DFT results

| compound | space group | system | experiment | functional | remark | result |
|---|---|---|---|---|---|---|
| rhombohedral InGaS3 | R32 | +1.6% biaxial strain in the (0001) plane | - | DFT-PBE | - | effective mass of electrons 0.07 m_0 |
| cubic FeN | Fm-3m | on the lattice of VN | - | DFT-r2SCAN | - | density of states N(E) averaged over approximately EF ± 0.2 eV 0.688 states/eV per atom; mean magnitude of the group velocity on the Fermi surface 5.140 10⁵ m/s; near-EF spin polarization -31.21 %; maximum atom-resolved spin moment 3.223 μ_B |
| SnGeSSe | - | freestanding sheet, +1% uniaxial strain along a shortest lattice vector | - | DFT-PBEsol | - | transverse in-plane strain ε_trans -0.820 % |
| GdPt3B | P6/mmm | - | - | PBE+U | - | unit-cell edge length a 5.463 Å; cell length c 6.294 Å |
| alpha-Ta2C | P-3m1 | - | volume 13.77 Å³/atom (293 K, diffraction) | DFT-PBE | - | mean atomic volume 14.0 Å3/atom |
| Zr3Ag | Pm-3m | -1% biaxial strain in the (001) plane | unstrained Zr3Ag (P4/mmm): volume 20.78 Å³/atom (diffraction) | AM05 | - | mean atomic volume 20.5 Å3/atom |
| GeSb2S4 | - | freestanding sheet | - | DFT-PBEsol | doubtful | ionization potential (IP) 5.03 eV |
| beta-Si3N4 | - | - | - | DFT (LDA) | - | lowest ω_opt(Γ) (< 0 if imaginary) 176.1 cm^-1 |
| monoclinic HfTiNb2Si4 | Pm | - | - | rev-vdW-DF2 | - | density of states N(E) averaged over approximately EF ± 0.2 eV 0.490 states/eV per atom |
| monoclinic Sc2InN3 | C2/m | +0.75% uniaxial strain along [001] | - | PET-OMat-S (machine-learned potential) | - | mean atomic volume 12.1 Å3/atom |
| ZrCd2 | I4/mmm | -1.5% biaxial strain in the (001) plane | - | DFT-PBEsol | - | lowest ω_opt(Γ) (< 0 if imaginary) 93.19 cm^-1 |
| alpha-NaOH | Cmcm | at 3 GPa | - | HSE06@PBE | - | calculated lowest direct bandgap 4.969 eV |